triclinic C22H24S2 [P-1], at p = 1.5 GPa; GW (G0W0@r²SCAN); calculated direct gap Eg,dir 4.335 eV
triclinic C5H5NS3 [P-1]; HSE06+D3(BJ); calculated direct gap Eg,dir 2.436 eV
rhombohedral CsICl6 [R-3], under biaxial strain of -4.5% in the (0001) plane, other dimensions fixed; PBEsol; calculated direct gap Eg,dir 2.334 eV
C4F6 [R-3m]; OFR2; calculated direct gap Eg,dir 6.131 eV
rhombohedral germanium monophosphide [R-3m]; HSE06+D3(BJ) (remark: doubtful); calculated direct gap Eg,dir 1.561 eV; vs measured: GeP (C2/m): band gap 0.9 eV
orthorhombic Ga2STe2 [Imm2], ε_biax = -0.75% in the (100) plane; DSH; calculated direct gap Eg,dir 2.609 eV
rhombohedral TlScF6 [R-3]; r²SCAN; calculated direct gap Eg,dir 4.859 eV
NaAg2AlCl6 [R3]; HSE06; calculated direct gap Eg,dir 4.423 eV
cubic Sr2UCdO6 [Fm-3m]; HSE12s; calculated direct gap Eg,dir 4.135 eV
orthorhombic bismuth orthoniobate [Cmc2_1]; HSE06; calculated direct gap Eg,dir 3.991 eV; vs measured: BiNbO4 (P-1): optical gap 3.36 eV (at an unstated temperature, by diffuse reflectance, on a polycrystal)
monoclinic C12H12S4 [P2_1/c], at p = 1 GPa; HSE06+D3(BJ); calculated direct gap Eg,dir 2.275 eV; hole effective mass mh* harmonically averaged over directions 0.774 mₑ
monoclinic GaAlBP3 [Cm]; M06-SX; calculated direct gap Eg,dir 1.962 eV